First-principles data

KMn2O3 (space group R-3m, no. 166) by PBE+U -> magnetic moment 1.33 Bohr magnetons per atom
CrTaS4 (space group P-6m2, no. 187), on the lattice of CrTaSe4 by rev-vdW-DF2 -> magnetic moment 0.02 Bohr magnetons per atom
Na2Mn2AsSb (space group P4mm, no. 99) by HSEsol -> magnetic moment 0.00 Bohr magnetons per atom
Rb2NaFeSi2 (space group Ibam, no. 72) by DFT-PBE -> magnetic moment 0.00 Bohr magnetons per atom
Fe2RhCo (space group Cmmm, no. 65), +1.5% biaxial strain in the (100) plane, other dimensions held by PW91 -> magnetic moment 2.12 Bohr magnetons per atom
Gd5Ga2Al (space group I4/mcm, no. 140) by PBE+U -> magnetic moment 4.69 Bohr magnetons per atom
Fe3CoAu2 (space group P3m1, no. 156) by DFT-PBEsol -> magnetic moment 1.65 Bohr magnetons per atom
CuCo3 (space group R-3m, no. 166) by LDA (VWN) -> magnetic moment 1.19 Bohr magnetons per atom
SRO (space group I4/mcm, no. 140), +3.6% uniaxial strain along [100] by WC -> magnetic moment 0.29 Bohr magnetons per atom [observed: unstrained SrRuO3 (Pnma): saturation moment per atom 0.32 μB]
CaMn2Ta2O9 (space group Cmc2_1, no. 36) by PBE+U -> magnetic moment 0.57 Bohr magnetons per atom
ZrTiCoSi2 (space group I-4m2, no. 119) by DFT (LDA) -> magnetic moment 0.00 Bohr magnetons per atom
FePt3 (space group P4/mmm), +2.25% biaxial strain in the (001) plane by LAK -> magnetic moment 0.00 Bohr magnetons per atom [observed: unstrained Fe0.25Pt0.75 (alloy, Fm-3m): saturation moment per atom 0.94 μB (4.2 K, magnetization)]